Calculated properties

| formula | space group | system | method | remark | result | measured |
|---|---|---|---|---|---|---|
| (010) FeIr5 surface | #8 | 6.8 Å film | DFT (r2SCAN) | - | DOS within ~0.2 eV of E_F 1.141 states/eV per atom; spin polarisation near the Fermi level -2.34 %; maximum site-projected spin moment 3.317 μB | - |
| K4Ca4As3P | I4mm | - | MACE-MPA-0 (machine-learned potential) | - | cell volume per atom 32 Å³ per atom | - |
| (001) PtPd8Sn2 surface | #71 | 5.9 Å film | r²SCAN+SOC | doubtful | DOS within ~0.2 eV of E_F 0.722 states/eV per atom | - |
| WMo2Se2Te4 | #156 | S_Te (site 2 of 4), 1 in 28 | PET-OMat-S (machine-learned potential) | doubtful: it includes the strain energy of another functional's geometry | substitution energy -1.0 eV | - |
| Ba4Rh2Ag | #122 | In_Ag, 1 in 4 | rMS-RPBEl | - | DOS within ~0.4 eV of E_F 0.500 states/eV per atom | - |
| CdPtRh2O6 | Cmmm | F substituting for O (2-fold site), 1 in 24 | SevenNet-l3i5 (machine-learned potential) | - | substitution energy -1.2 eV | - |
| HfS3 | #11 | Mo_Hf, 1 in 8 | HISS | - | calculated widest gap in the density of states around E_F 1.879 eV; calculated energy separation between the highest filled and lowest empty states 1.879 eV | undoped HfS3 (monoclinic P2_1/m, P21/m): band gap = 2.45 eV (single crystal, UV-VIS absorption) |
| Sr2Rh4Ga3Sn | #115 | - | DFT (r2SCAN) | - | unit cell dimension a 4.393 Å; cell length c 10.24 Å | - |